Computed values

According to DFT-PBE, the (1 0 0) facet of Sn<sub>6</sub>Ge<sub>3</sub>PbSi<sub>2</sub> (C2) (slab thickness = 13.3 Å) has an ionization energy of 4.44 eV.

At the DFT-PBE level, a zinc dopant on a gallium site (site 3 of 3) in Ga<sub>3</sub>Al<sub>3</sub>N<sub>5</sub>As (Cm) (Zn doping level: 11.1%) shows a lattice constant a of 12.38 Å, a lattice constant b of 3.247 Å, a lattice constant c of 7.921 Å, a mean distance from the doped site to its 4 nearest neighbours of 2.063 Å and a change in volume per atom of -0.419 %.

At the DFT-HSE06 level, the (1 1 0) facet of cubic aluminum arsenide (slab thickness = 8.0 Å) shows a calculated smallest direct gap of 2.347 eV. Measurements on bulk AlAs (F-43m) find a smallest direct gap of 3.0 eV (approximate).

At the DFT-PBE level, lithium oxide (Fm-3m) shows a mean electronic relative permittivity of 2.924. In the lab, it shows an electronic permittivity of 2.68 (infrared reflectivity).

According to DFT-PBE, MnFeGe<sub>2</sub> (P2<sub>1</sub>) has a density of states within about 0.2 eV of the Fermi level of 0.703 states/eV per atom, a spin polarisation near the Fermi level of -63.61 % and a largest spin moment on one atom of 1.981 μB.

At the DFT-PBE level, the (11-20) facet of PbSnSeTe (R3m) (slab thickness = 8.7 Å) shows an electron affinity of 3.85 eV.

According to EAM (force field), the (1 1 0) facet of FeNi<sub>2</sub> (I4/mmm) (slab thickness = 7.1 Å) has a surface energy of 1.76 J/m2.

According to DFT-r2SCAN, Si<sub>2</sub>SnGe (P-4m2) has a lattice constant a of 4.080 Å and a lattice constant c of 5.806 Å.

At the LAK level, Na<sub>5</sub>Cd<sub>2</sub>As<sub>3</sub> (I4/mmm) shows a density of states within about 0.4 eV of the Fermi level of 0.017 states/eV per atom.

According to optB86b-vdW, the (11-20) facet of CoCu (P-6m2) (slab thickness = 3.7 Å) has a net moment of 0.88 μB/atom.

According to DFT-PBEsol, the (100) surface of RuCoNi (P21/m) (8.7 Å film) has a density of states within about 0.2 eV of the Fermi level of 1.583 states/eV per atom, a spin polarisation near the Fermi level of -16.95 % and a largest spin moment on one atom of 1.427 μB.

According to DFT (LDA), a 2D slab of YMoSe<sub>3</sub> (P3m1) (thickness 1 layer) has a net moment of 0.00 μB/atom.

According to DFT-PBEsol, nickel diarsenide (C2/c) has a bulk modulus of 91 GPa.

At the rSCAN level, the (1 1 0) facet of MoNi (P4/mmm) (slab thickness = 11.1 Å) shows a density of states within about 0.2 eV of the Fermi level of 0.947 states/eV per atom.

According to MACE-MPA-0 (machine-learned potential), a bismuth dopant on a tin site in NaSnP (P6<sub>3</sub>mc) (1 out of 8) has a substitution energy of 0.73 eV.

At the RPBE level, the (1 0 0) facet of Sn<sub>2</sub>SSe (Pmn2<sub>1</sub>) (slab thickness = 8.2 Å) (remark: doubtful: it includes the strain energy of another functional's geometry) shows a surface energy of 0.14 J/m2.

At the MACE-MPA-0 (machine-learned potential) level, Hf<sub>2</sub>Zr<sub>4</sub>TiNbO<sub>16</sub> (Imm2) shows a bulk modulus of 200 GPa.

According to DFT-PBE, the (11-20) facet of B<sub>2</sub>NP (R3m) (slab thickness = 7.3 Å) has a surface energy of 0.48 J/m2.

At the DFT-PBE level, the (11-20) facet of TiCu (P-6m2) (slab thickness = 5.4 Å) shows a surface energy of 1.52 J/m2.

According to DFT-PBEsol, Mg2Pt3O8 (R-3m) has a mean electron mass of 0.88 m_e.

At the DFT-PBEsol level, Mg<sub>4</sub>ZnO<sub>5</sub> (I4/m) shows a static permittivity of 12.0.

According to DFT-PBE, an indium dopant on a molybdenum site (site 2 of 2) in molybdenum mononitride (P6<sub>3</sub>/mmc) (1 out of 16) has a lattice constant a of 2.869 Å, a lattice constant c of 11.57 Å, a mean distance from the doped site to its 6 nearest neighbours of 2.367 Å and a change in volume per atom of 2.004 %.

At the DFT-PBEsol level, the (11-20) facet of zinc silicon nitride (P3m1) (slab thickness = 9.1 Å) shows an ionization energy of 5.19 eV.

According to DFT (LDA), GeCo (Pm-3m) has a net moment of 0.31 μB/atom.

At the PW91 level, the (1 1 0) facet of TiRu<sub>2</sub>Cu (P4/mmm) (slab thickness = 4.3 Å) shows a density of states within about 0.2 eV of the Fermi level of 0.960 states/eV per atom.

At the DFT-PBE level, the (1 1 1) facet of β-cobalt (slab thickness = 6.0 Å) shows a density of states within about 0.2 eV of the Fermi level of 1.251 states/eV per atom, a spin polarisation near the Fermi level of -76.94 % and a largest spin moment on one atom of 1.757 μB.

According to DFT-PBEsol, the (1 0 0) facet of CaGa (Cmcm) (slab thickness = 3.9 Å) has a density of states within about 0.2 eV of the Fermi level of 0.504 states/eV per atom.

At the DFT (LDA) level, a neutral missing tin atom in SnGe<sub>7</sub> (Pmm2) (supercell size: 32 atoms) shows a density of states within about 0.4 eV of the Fermi level of 0.233 states/eV per atom.

At the rev-vdW-DF2 level, a neutral missing tellurium atom (site 3 of 3) in WMoSTe<sub>3</sub> (P3m1) (supercell size: 24 atoms) (remark: doubtful) shows a net spin moment of the cell of 0.296 μB and a largest spin moment on one atom of 0.101 μB.

At the HSE06@PBE level, GeSiO<sub>4</sub> (Pmn2<sub>1</sub>) shows a calculated smallest direct gap of 4.877 eV.

According to DFT-PBE, the (11-20) facet of Cu<sub>3</sub>Zn (R-3m) (slab thickness = 5.1 Å) (remark: doubtful: it includes the strain energy of another functional's geometry) has a surface energy of 1.32 J/m2.

According to DFT-HSE06, the (10-10) facet of Ge<sub>3</sub>Si (P6<sub>3</sub>mc) (hydrogen-terminated film, 3.4 Å thick) has an ionization energy of 5.35 eV.